Formula  Symmetry  Case  Functional  Remark  Result  experiment
Zn2MoO4(TeO3)  No. 4  -  r2SCANh  -  theoretical band-gap energy 4.69 eV  -
FeSiO3  Pbca  -  r2SCAN+U, at 300 K with vibrations  -  atomic volume 11.2 Å^3/atom  volume 10.94 Å³/atom (diffraction)
rhombohedral bismuth triselenide  -  -  GGA-PBE  -  single-crystal elastic constant C33 3.4 GPa; single-crystal elastic constant C44 1.6 GPa; single-crystal elastic constant C66 23.3 GPa  -
8H hexagonal perovskite LiBa4Ta3O12  -  -  HSEsol  -  theoretical band-gap energy 4.68 eV  -
pyrochlore lanthanum hafnium oxide  No. 227  -  HSE06+D3  -  formation energy per atom -3.75 eV per atom  -
TlSe-type thallium monosulfide  -  -  vdW-DF2  -  formation energy per atom -0.28 eV per atom  formation enthalpy -52.72 kJ/mol (298 K)
eskolaite (chromic oxide)  -  -  RPBE  the highest polar mode's  zone-center TO phonon frequency 560 cm⁻¹  -
copper iron sulfide  No. 122  -  HSE  the highest polar mode's  zone-center TO phonon frequency 357 cm⁻¹  -
Na2Ti3O7  P21/m  -  r2SCAN0  without LO-TO splitting  highest-frequency Γ mode without LO–TO splitting 957 cm⁻¹  -
samarium scandate  No. 62  -  r2SCAN0  -  formation energy per atom -3.91 eV per atom  -
Zn3In2S6  No. 156  -  LDA  -  formation energy per atom -0.67 eV per atom  -
potassium magnesium carbonate  No. 166  -  rev-vdW-DF2  -  atomic volume 12.1 Å^3/atom  -
Ca2AlTaO6  P21/c  -  B3LYP  -  atomic volume 11.3 Å^3/atom  -
α-NaFeO2-type KBiSe2  -  -  r²SCAN  -  formation energy per atom -0.92 eV per atom  -
HoIr  Pm-3m  -  PET-OMat (a learned potential that was trained on PBE), at its own relaxed structure and not DFT's  -  formation energy per atom -0.86 eV per atom  formation enthalpy -161 kJ/mol (298 K, high temperature calorimetry)
palladium(II) selenide  No. 135  -  HSEsol  -  formation energy per atom -0.52 eV per atom  -
orthorhombic TiPd martensite  -  -  r2SCAN+rVV10  -  local spin moment on Ti 0.69 μB  -
1T-platinum(IV) sulfide  -  -  BEEF-vdW  -  atomic volume 21.7 Å^3/atom  volume 18.26 Å³/atom (diffraction)
black orthorhombic caesium lead iodide  -  -  revPBE+D3  -  unit-cell parameter a 8.951 Å; unit-cell edge length b 12.556 Å; lattice parameter c 8.517 Å  a = 10.45, b = 4.796, c = 17.76 Å (single crystal, 295 K, single-crystal X-ray diffraction, on the paper's own axes)
russellite BWO  -  -  AM05  -  theoretical band-gap energy 2.12 eV  -
skutterudite EuRu4Sb12  -  -  HSE  -  atomic volume 23.5 Å^3/atom  -
Sr3Cr2O8  No. 166  -  r2SCAN+D4  -  total magnetic moment per atom 0.15 μB per atom  Sr3Cr2O8 (monoclinic, orbitally ordered, C2/c): saturation moment per atom 0.1515 μB (single crystal, in a saturating field, 1.5 K, pulsed high-field magnetisation)
cadmium telluromolybdate  No. 113  -  HSE  -  unit-cell parameter a 5.272 Å; lattice parameter c 9.353 Å  a = 5.286 Å (tetragonal)
rock-salt rubidium fluoride  -  geometry optimized with r2SCAN  RPA  -  formation energy per atom -2.87 eV per atom  formation enthalpy -131.9 kcal/mol, or -2.86 eV/atom (298 K)